Calculated properties

Measurements on unstrained BaTiO3 (P4mm) find a band gap of 3.1 eV (powder, diffuse reflectance). r²SCAN+rVV10 predicts that BaTiO$_3$ (Amm2) (+1% biaxial strain in the (001) plane) has a computed largest eigenvalue gap in the neighborhood of the Fermi level of 2.446 eV and a computed HOMO-LUMO energy gap ΔE$_{HL}$ of 2.446 eV.

DFT-PBEsol predicts that a Li atom occupying a Pb lattice site (site 2 of 2) in Pb$_3$SSe$_2$ (C2/m) (1 out of 15) has a computed largest eigenvalue gap in the neighborhood of the Fermi level of 0.313 eV and a computed HOMO-LUMO energy gap ΔE$_{HL}$ of 0.000 eV.

HSE06@PBE predicts that a neutral N vacancy (next to 1 Ge and 2 Hf) in Hf$_3$Ge$_3$N$_8$ (R3) (28-atom supercell) has a computed largest eigenvalue gap in the neighborhood of the Fermi level of 1.477 eV, a computed HOMO-LUMO energy gap ΔE$_{HL}$ of 0.695 eV, a net spin magnetisation per cell of 1 μ_B and a largest on-site spin moment of 0.201 μ_B.

DFT-PBEsol gives a B atom occupying a Si lattice site (site 2 of 2) in SnSi$_2$N$_4$ (P2$_1$/m) (1 out of 8) (remark: doubtful: the moment doesn't fit the electron count, so bands are partly filled on this k-mesh) a computed largest eigenvalue gap in the neighborhood of the Fermi level of 1.952 eV and a computed HOMO-LUMO energy gap ΔE$_{HL}$ of 0.000 eV.

In experiments on PbI2 (P-3m1), the band gap is 2.34 eV (298 K). DFT-r2SCAN predicts that 6H-PbI$_2$ (P3m1) has a computed largest eigenvalue gap in the neighborhood of the Fermi level of 2.630 eV and a computed HOMO-LUMO energy gap ΔE$_{HL}$ of 2.630 eV.

PW91 gives SnSi$_3$C$_4$ (R3m) a computed largest eigenvalue gap in the neighborhood of the Fermi level of 0.573 eV and a computed HOMO-LUMO energy gap ΔE$_{HL}$ of 0.573 eV.

Experimentally, undoped SiO2 (P42/mnm) has an optical gap of 8.75 eV (single crystal, 290 K, optical absorption threshold). WC gives a F atom occupying an O lattice site in rutile-type SiO$_2$ (12.5% F doping) (remark: doubtful: the moment doesn't fit the electron count, so bands are partly filled on this k-mesh) a computed largest eigenvalue gap in the neighborhood of the Fermi level of 3.108 eV and a computed HOMO-LUMO energy gap ΔE$_{HL}$ of 0.000 eV.

HSE06@PBE gives a S atom occupying a Te lattice site (3-fold site) in SnGe$_2$SeTe$_2$ (P3m1) (1 out of 8) a computed largest eigenvalue gap in the neighborhood of the Fermi level of 0.578 eV and a computed HOMO-LUMO energy gap ΔE$_{HL}$ of 0.578 eV.

HSE06@PBE gives a neutral native Hf interstitial in HfZrO$_4$ (Pc) (24-atom supercell) a computed largest eigenvalue gap in the neighborhood of the Fermi level of 3.299 eV and a computed HOMO-LUMO energy gap ΔE$_{HL}$ of 0.778 eV.

PBE0+D3(BJ) gives Ta$_4$As$_3$P (C2) a computed largest eigenvalue gap in the neighborhood of the Fermi level of 0.868 eV.

r²SCAN+rVV10 predicts that a F atom occupying an O lattice site (site 2 of 8) in Mg$_3$Zn$_5$O$_8$ (Pm) (1 out of 16) has a computed largest eigenvalue gap in the neighborhood of the Fermi level of 1.917 eV and a computed HOMO-LUMO energy gap ΔE$_{HL}$ of 0.000 eV.

As measured, Bi2Te2Se (R-3m) has a band gap of 0.3 eV (n-type). DFT-HSE06 gives a neutral Te vacancy in Bi$_2$Te$_2$Se (R-3m) (35-atom supercell) a computed largest eigenvalue gap in the neighborhood of the Fermi level of 0.744 eV and a computed HOMO-LUMO energy gap ΔE$_{HL}$ of 0.744 eV.